Simulation summary

At the HSE06 with spin-orbit coupling where it matters level, HgSnF6 (space group P-1) (carriers: electrons) shows an average electron effective mass of 0.43 mₑ.
According to r2SCAN+rVV10, Ga2SbAs (space group Pmn2_1, #31) has a V/N of 25.4 Å^3/atom.
According to r2SCAN, SiO2 (space group P21) has a V/N of 16.3 Å^3/atom. In the lab, SiO2 (P3121) shows a volume of 12.62 Å³/atom (diffraction).
According to Boltzmann equation in PET-MAD, on a structure that the potential relaxed and DFT didn't, CuPd4O5 (space group Ama2, #40) (temperature: 300) has a coherence fraction κ_C/κ_L at 300 K (MLIP, BTE) of 2.05 %, a τ_4ph⁻¹/τ_tot⁻¹ for heat-carrying phonons at T = 300 K (machine-learned potential, Boltzmann equation) of 7.9 %, a phonon mean free path at which the normalized cumulative κ_L reaches 0.5 (BTE with an MLFF, T = 300 K) of 99.8 nm, a MLIP lattice thermal conductivity in the a direction at 300 K from the phonon BTE of 36.54 W/mK, a MLIP-based phonon thermal conductivity in the b direction at 300 K from Boltzmann transport theory of 30.09 W/mK and a c-axis lattice thermal conductivity at 300 K from the Boltzmann transport equation with a machine-learned potential of 33.76 W/mK.
At the Boltzmann equation in PET-MAD, on a structure that the potential relaxed and DFT didn't level, MgSnB2O6 (space group R-3) (temperature: 300) shows a directionally averaged lattice contribution to the thermal conductivity at 300 K (MLFF + BTE) of 13.82 W/mK, a maximum directional lattice thermal conductivity κ_lat at T = 300 K (BTE with MLIP force constants) of 14.93 W/mK, a lowest principal lattice thermal conductivity (LTC) at 300 K from a phonon BTE calculation with a machine learning potential (MLP) of 11.61 W/mK, a max/min LTC anisotropy at 300 K (MLIP-BTE) of 1.29, an average isotopically pure lattice thermal conductivity at 300 K (BTE, machine-learning potential) of 14.43 W/mK and a mean relative phonon linewidth at 300 K (BTE, machine-learning potential) of 0.87 %.
At the G0W0@r2SCAN level, As4S3 (tetraarsenic trisulfide) (space group R3m, #160) (start: r²SCAN) shows a smallest direct energy gap from single-shot GW with r²SCAN orbitals and eigenvalues of 3.58 eV and a difference between the direct and fundamental band gaps (G0W0 from r2SCAN) of 0.44 eV.
At the r2SCAN level, Sc11Nb3O24 (space group P1) shows a magnetic moment of 0.00 μB/atom.
According to r2SCAN with the coupling to phonons, Y3AlSi5 (space group P-62m, #189) (spin-orbit: if heavy) has a r2SCAN electronic specific heat coefficient γ, including any spin-orbit correction of 15.72 mJ/(mol K²).